HSE06 gives WRh2Al (P4/mmm, #123) (+2% (100) biaxial strain) a density of states within about 0.2 eV of the Fermi level of 0.210 states/eV per atom, a mean Fermi velocity of 8.483 10⁵ m/s, an energy relative to the unstrained cell of 19.32 meV/atom and a mean in-plane stress, positive in tension of 10.97 GPa.

PBEsol predicts that LaNiAs2 (P4/nmm) (+1% biaxial strain in the (001) plane) has a density of states within about 0.2 eV of the Fermi level of 0.750 states/eV per atom, an energy relative to the unstrained cell of 1.285 meV/atom and a mean in-plane stress, positive in tension of 1.086 GPa.

WC predicts that L12 Fe3Ga (uniaxial [111] strain of -1.5%) has a density of states within about 0.2 eV of the Fermi level of 0.502 states/eV per atom, a mean Fermi velocity of 2.756 10⁵ m/s, a spin polarisation near the Fermi level of -17.08 % and a largest spin moment on one atom of 2.330 μB. In the lab, unstrained Fe3Ga (Fm-3m) shows an ordered moment of 2.5 μB (for Fe).

r2SCAN predicts that CdPt5Pd2 (I4/mmm, #139) (applied [001]–[100] shear of +3.6%) has a density of states within about 0.2 eV of the Fermi level of 1.092 states/eV per atom and a shear stress of 2.743 GPa.

HISS gives PdNi3 (C2/m, #12) (in the ferromagnetic phase) a density of states within about 0.2 eV of the Fermi level of 0.227 states/eV per atom, a spin polarisation near the Fermi level of -13.56 % and a largest spin moment on one atom of 1.083 μB.

HSE06 gives FeMg6Ge2 (P-62m, #189) (-3% (11-20) biaxial strain) a density of states within about 0.2 eV of the Fermi level of 0.256 states/eV per atom, a spin polarisation near the Fermi level of -21.96 % and a largest spin moment on one atom of 3.093 μB.

SOGGA predicts that Y2CoNi4Si3 (P-4m2) has a density of states within about 0.2 eV of the Fermi level of 0.819 states/eV per atom, a spin polarisation near the Fermi level of -21.09 % and a largest spin moment on one atom of 1.512 μB.

rev-vdW-DF2 gives Cu2CoSn (F-43m, #216) (lattice parameters set to Au2CoSn values) a density of states within about 0.2 eV of the Fermi level of 0.970 states/eV per atom, a mean Fermi velocity of 3.118 10⁵ m/s, a spin polarisation near the Fermi level of -56.26 % and a largest spin moment on one atom of 1.264 μB.